Simulation summary

## Zn₂CdBeSe₄ [#160], same cell size and shape as BeCdZn₂S₄
HSE results
calculated smallest valence-to-conduction band gap at the same k-point: 2.523 eV

## Rb2Cu2OSe [Amm2]
GGA-PBEsol results
remark: doubtful
direction-averaged hole mass mh (harmonic mean): 0.560 m₀

## V6Nb [R-3], on the lattice of Ta6Nb
r²SCAN results
remark: without LO-TO splitting
highest-frequency Γ mode without LO–TO splitting: 177 1/cm

## La2AsS [P4/mmm]
r²SCAN results
cell volume per atom: 28 Å³/atom

## Ta₃NaK₂O₉ [#164]
r²SCAN results
formation enthalpy: -2.9 eV atom⁻¹

## TaHf₂Se₄Te₂ [#156], +0.5% uniaxial deformation along [11̄00]
DFT-LDA results
DOS near EF (about ±0.2 eV): 0.396 states/eV per atom

## AlGa₃P₄ [#115], +0.75% (001) biaxial strain
r²SCAN results
a: 3.890 Å
c-axis length: 10.82 Å
theoretical density: 3.651 g/cm3
⟨dNN⟩: 2.368 Å
minimum first-shell coordination distance d_min of P: 2.367 Å
longest P bond length in the first coordination shell: 2.372 Å

## B₂Al₂P₃Sb [#160]
r²SCAN results
remark: without LO-TO splitting
highest-frequency Γ mode without LO–TO splitting: 749 1/cm

## CdMgRb₂F₆ [#225], +2.25% (001) biaxial strain
HSE results
calculated smallest valence-to-conduction band gap at the same k-point: 7.198 eV

## VMgCaI₆ [#149], -1% (0001) biaxial strain
HSE06+D3 results
calculated Eg: 4.0 eV

## Cu₂YLaO₄ [#187], 2/2 superlattice
HSE results
formation enthalpy: -2.5 eV atom⁻¹

## Ge₇Si [#8]
r²SCAN results
lowest zone-centre optic mode frequency (negative when imaginary): 67.44 1/cm

## HfLiNi [I4mm]
HSE results
calculated Eg: 0.0 eV

## AlNiFeTa [#119]
PBEsol+DMFT results
calculated Eg: 0.0 eV

## SO2 [P21], at 1.5 GPa
CHGNet 0.3.0+D3(BJ) (machine-learned potential) results
remark: doubtful: it relaxed to a cell whose proportions differ from the given one's by over 8%; without LO-TO splitting
highest-frequency Γ mode without LO–TO splitting: 1180 1/cm
measured: SO2 (Aea2) at ambient pressure: highest zone-centre phonon = 1322 cm⁻¹ (infrared absorption)

## ScMgTlCl₆ [#149]
GGA-PBEsol results
calculated smallest valence-to-conduction band gap at the same k-point: 3.404 eV

## Cd₄BrCl₇ [#6]
HSE06+D3(BJ) results
effective mass of electrons: 0.35 m₀

## CuAgO₂ [#47]
OFR2 results
calculated Eg: 0.0 eV

## PbTiZrS₂ [#63]
HSE12s results
remark: without LO-TO splitting
highest-frequency Γ mode without LO–TO splitting: 400 1/cm

## HfRhP [P-62m]
WC results
remark: doubtful: it includes the strain energy of another functional's geometry
formation enthalpy: -1.2 eV atom⁻¹

## Sn₃S₂SeTe₃ [#146]
r2SCAN+rVV10 results
remark: without LO-TO splitting
highest-frequency Γ mode without LO–TO splitting: 273 1/cm

## Zn₃Ti₂Hf [#123]
PET-OMat-S (machine-learned potential) results
cell volume per atom: 16 Å³/atom

## Mg₄KP₃ [#123]
PET-MAD-S 1.6+D3(BJ) (machine-learned potential) results
elastic stiffness coefficient c44: 5.39 GPa
Hill-averaged Poisson ratio: 0.266

## InAlRbCsO₄ [#10]
r²SCAN results
calculated smallest valence-to-conduction band gap at the same k-point: 3.191 eV

## Al₄IrCoTi₄ [#2]
SevenNet-l3i5 (machine-learned potential) results
cell volume per atom: 15 Å³/atom

## Sc₃BC₃ [#123]
WC results
DOS near EF (about ±0.2 eV): 0.311 states/eV per atom

## Ruddlesden-Popper strontium orthotitanate [#139], shear strain of +2.25% between the [001] and [110] directions
r²SCAN results
strain energy per atom: 1.569 meV/atom
shear stress σs: 1.635 GPa

## Ba₂OTe [#129]
GW (G₀W₀@HSE06) results
calculated Eg: 3.3 eV
measured: optical gap = 3.0 eV (approximate value)

## C11b AlCr₂ [#139], -1% uniaxial deformation along [100]
SCAN results
cell volume per atom: 12 Å³/atom

## InIr₇ [#225]
PET-MAD-S 1.6 (machine-learned potential) results
G_VRH: 156.3 GPa
Hill Young's modulus EH: 393.1 GPa
elastic stiffness coefficient c11: 422.7 GPa
elastic stiffness coefficient c12: 193.2 GPa
elastic stiffness coefficient c44: 192.3 GPa
Hill-averaged Poisson ratio: 0.257

## Au2HgGeTe4 [I-42m]
HSE results
cell volume per atom: 32 Å³/atom

## Rb₃CsSb₂F₁₀ [#38]
G0W0+BSE results
EB of the lowest-lying direct exciton: 1.650 eV
spectral position of the lowest-energy bright exciton: 6.365 eV
BSE refractive index at 589 nm: 1.574